Computed values

PBEsol predicts that AlAs3GaIn2P in Cm (+1% biaxial strain parallel to (001)) has a calculated min. direct gap of 0.418 eV.

HISS gives InKSe in Cmcm a calculated band gap of 0.72 eV.

HSE06 predicts that ordered Sn0.125Si0.875 in P3m1 (+2.4% biaxial strain parallel to (0001)) has a calculated min. direct gap of 0.331 eV.

PBEsol predicts that GeSi3Sn2 in I-4m2 (remark: doubtful: the gap is so narrow that the bands may be inverted) has a m_e* of 0.05 m₀.

PET-OMat-S (machine-learned potential) gives In7P5Sb2 in R3m a minimum optical phonon frequency ω_min at the Γ point (imaginary modes negative) of 20.03 cm-1, an isotropic average of the lattice thermal conductivity tensor at room temperature of 6.971 W/m·K, an in-plane (⊥ c) lattice thermal conductivity at room temperature of 7.780 W/m·K, a κ_ph ∥ c at room temperature of 5.352 W/m·K and a mean phonon thermal conductivity κ_ph at room temperature, excluding phonon-isotope scattering of 6.989 W/m·K.

AK13 predicts that Cs2InTe2Tl in Pm (1/1 superlattice) (remark: doubtful) has a m_e* of 0.72 m₀.

r2SCAN+rVV10 predicts that In3NiSr in Fmm2 (remark: doubtful) has a DOS near E_F (about ±0.4 eV) of 0.495 states/eV per atom.

Experimentally, Cu4Ti3 (I4/mmm) has a formation enthalpy of -68 kJ/mol (calorimetry). HSE06 predicts that Cu4Ti3 in I4/mmm has an E_form of -0.12 eV atom⁻¹.